Formula, Symmetry, System, measured, Method, Remark, Result
ZnF2, Pa-3, -, ZnF2 (P42/mnm): highest zone-centre phonon = 522 cm⁻¹ (polarized Raman scattering at room temperature), DFT-r2SCAN, -, frequency shift per unit pressure of the highest Gamma-point phonon 4.78 cm⁻¹ per GPa; Grüneisen constant of the highest-wavenumber vibration at the Brillouin zone centre 1.41; dω/dP of the highest Raman-active mode 4.78 cm⁻¹ per GPa; lowest mode Grüneisen parameter among Γ-point phonons above 50 cm⁻¹ -2.12; bulk modulus under hydrostatic pressure 132 GPa; frequency of the highest optical mode at q = 0 neglecting LO–TO splitting 447 cm⁻¹
tetragonal Ca1 N2 Si1, "I-42d, No. 122", -, -, r²SCAN+rVV10, -, magnetic moment per atom 0.00 μ_B/atom
orthorhombic Al1 Br1 I2, "Cmc2_1, No. 36", -, -, r²SCAN+rVV10, -, atomic volume 38.8 A^3/atom
orthorhombic Na2 Ni1 Te2, "Cmc2_1, No. 36", "gap: own, wavelength: 2000, thickness: 500", -, "r²SCAN with independent particles and r²SCAN's gap, where absorption reaches 1 per μm", "by direct transitions alone, 0.43 eV above the indirect gap", photon energy at which the absorption coefficient reaches 1 μm⁻¹ 1.00 eV
TbAlGeTe, P3m1, -, -, DFT-PBEsol, -, E_form -0.72 eV atom⁻¹
orthorhombic B1 Bi2 O5, "Cmc2_1, No. 36", -, -, DFT-r2SCAN, -, average interband ε2 from 800 to 2500 nm 4.9; spectrally averaged (700–1350 nm) volume-normalised absorption of a small nanosphere in water 13.6 μm² per μm³; spectrally averaged (400–700 nm) volume-normalised absorption of a small nanosphere in water 9.1 μm² per μm³
LaZnPO, P4/nmm, -, band gap = 1.5 eV (approximate), DFT-r2SCAN, -, calculated lowest direct bandgap 0.91 eV
B33 TiNi, "Cmcm, No. 63", -, -, DFT-PBEsol, -, "αK_T (PBEsol, 300 K) 4.81 MPa/K"
rhombohedral Al3 B4 O12 Sc1, "R32, No. 155", -, -, DFT-HSE06, -, calculated band gap 5.89 eV
K3Ag3P2, R-3m, -, -, r²SCAN+rVV10, -, E_form -0.39 eV atom⁻¹
tetragonal F5 I1 Pb3, "P4/nmm, No. 129", -, -, r²SCAN+rVV10, -, atomic volume 20.1 A^3/atom
cubic Cs2 O3 Sn2, "I2_13, No. 199", -, "Cs2 O3 Sn2 (orthorhombic, Pnma): density = 4.84 g/cm³", r²SCAN+rVV10, -, crystallographic density Dx 5.18 g/cc; decomposition energy ΔEd (compound minus competing phases) -47 meV atom⁻¹; atomisation energy per atom 4.06 eV atom⁻¹